Computed values

Crystal; Space group; Case; Theory; Remark; Result; observed
rubidium lead bromide (RbPbBr3); No. 148; -; DFT-r2SCAN; -; formation energy per atom -1.44 eV per atom; -
SrN6; No. 139; -; DFT-r2SCAN; -; formation energy per atom -0.18 eV per atom; SrN6 (Fddd): formation enthalpy = 1.7 kcal/mol
sodium chromium fluoride (NaCrF3); No. 9; -; DFT-r2SCAN; the magnetic order is undecided; "largest atomic magnetic moment 3.09 μ_B; net magnetization 0.71 T; energy gain of the FM state over the most stable alternative spin configuration 0.0 meV per magnetic atom"; -
VTiBN; No. 63; -; DFT-r2SCAN; -; magnetic moment per atom 0.00 μB per atom; -
tantalum iron boride (TaFe3B2); No. 191; non-spin-polarized; DFT-r2SCAN; -; "rigidity modulus 166 GPa; elastic modulus 422 GPa"; -
MnNCl; Pmmn; -; the learned potential PET-OMATPES, at its own relaxed structure and not DFT's; -; "relaxed volume (MLIP only) 15.73 Å3/atom; MLIP formation energy of the MLIP-relaxed structure -0.768 eV per atom; energy above the hull after geometry optimization with a machine-learning force field alone 264 meV atom⁻¹"; -
Tl2TeBr6; No. 225; -; r2SCAN+rVV10; -; "ρ 5.78 g/cm3; formation energy with respect to competing phases 16 meV atom⁻¹; crystal binding energy relative to isolated atoms 2.46 eV per atom"; -
lithium manganese oxide (Li2MnO2); No. 139; -; DFT-r2SCAN; -; "ρ 3.91 g/cm3; formation energy with respect to competing phases 350 meV atom⁻¹; crystal binding energy relative to isolated atoms 4.03 eV per atom"; -
BaSbBr; Pnma; -; DFT-r2SCAN; -; "ρ 5.18 g/cm3; formation energy with respect to competing phases 69 meV atom⁻¹; crystal binding energy relative to isolated atoms 3.64 eV per atom"; -
cesium lithium zirconium fluoride (CsLiZrF6); No. 149; -; DFT-r2SCAN; -; magnetic moment per atom 0.00 μB per atom; -
cesium molybdenum bromide (Cs3Mo2Br9); No. 164; -; r2SCAN+U; -; "largest atomic magnetic moment 2.26 μ_B; net magnetization 0.00 T; energy gain of the FM state over the most stable alternative spin configuration -15 meV per magnetic atom"; -
VKBr2F2; No. 123; -; r2SCAN+U+rVV10; -; "ρ 3.62 g/cm3; formation energy with respect to competing phases 23 meV atom⁻¹"; -
intermetallic SrCa3Cu; No. 63; -; DFT-r2SCAN; -; mean atomic volume 37.9 Å3/atom; -
manganese titanium ruthenium oxide (Mn2TiRuO6); No. 146; -; r2SCAN+U; -; "largest atomic magnetic moment 4.13 μ_B; net magnetization 0.87 T; abs(P(EF)) 100 %; energy gain of the FM state over the most stable alternative spin configuration 15 meV per magnetic atom"; -
cesium lithium indium fluoride (Cs2LiInF6); No. 225; -; DFT-HSE06; -; theoretical minimum vertical gap between the valence and conduction bands 7.73 eV; -
NiTi3S6; R-3; -; DFT-r2SCAN; -; "ρ 3.82 g/cm3; formation energy with respect to competing phases -2 meV atom⁻¹; crystal binding energy relative to isolated atoms 5.04 eV per atom; DOS at EF 0.43 per eV per atom"; -
Ba5(BO3)3Cl; C2221; -; DFT-r2SCAN; -; magnetic moment per atom 0.00 μB per atom; -
B2 RhSc; -; -; DFT-r2SCAN; -; formation energy per atom -1.07 eV per atom; formation enthalpy = -189 kJ/mol, or -0.979 eV/atom
lithium nickel fluoride (Li3NiF6); No. 12; -; r2SCAN+U; -; formation energy per atom -2.64 eV per atom; -
silver titanium bromide (Ag2TiBr6); No. 148; -; G0W0 from r2SCAN; -; "min. Eg^dir (G0W0, r2SCAN start) 2.21 eV; energy of the minimum direct gap above Eg in r²SCAN-based G₀W₀ 0.06 eV"; -
K4Ru3Cl12; R-3m; -; r2SCAN+rVV10; -; formation energy per atom -1.46 eV per atom; -
CoMnTc2O6; R3; -; r2SCAN+U; -; formation energy per atom -1.71 eV per atom; -
intermetallic LiSc2Al3; No. 166; -; DFT-r2SCAN; -; "rigidity modulus 57 GPa; elastic modulus 137 GPa"; -
spinel Cr2CdSe4; -; -; DFT-r2SCAN; -; theoretical VBM–CBM gap 0.88 eV; optical gap = 1.32 eV (spinel, 298 K, optical absorption edge)
manganese cobalt platinum nitride (MnCo2PtN); No. 123; -; DFT-r2SCAN; -; mean atomic volume 11.4 Å3/atom; -
BaCaS2; R-3m; -; r2SCAN+rVV10; -; theoretical minimum vertical gap between the valence and conduction bands 2.86 eV; -
intermetallic CsLiMg2Bi2; No. 25; -; HSEsol; -; formation energy per atom -0.53 eV per atom; -
Ti2CN; No. 141; non-spin-polarized; DFT-r2SCAN; -; "rigidity modulus 213 GPa; elastic modulus 510 GPa"; Ti2CN (alloy, Fm-3m): Young's modulus = 430 GPa (sound velocity)
YOI; P4/nmm; -; DFT-HSE06; -; theoretical minimum vertical gap between the valence and conduction bands 4.71 eV; -
TiLaAsO6; No. 149; -; DFT-r2SCAN; -; bulk modulus K 157 GPa; -
Mn3Fe2B2; Amm2; -; DFT-r2SCAN; -; "ρ 6.79 g/cm3; formation energy with respect to competing phases 114 meV atom⁻¹; crystal binding energy relative to isolated atoms 4.64 eV per atom; DOS at EF 0.37 per eV per atom"; -
barium yttrium ruthenium oxide (Ba3YRu2O9); No. 194; -; DFT-r2SCAN; -; magnetic moment per atom 0.00 μB per atom; -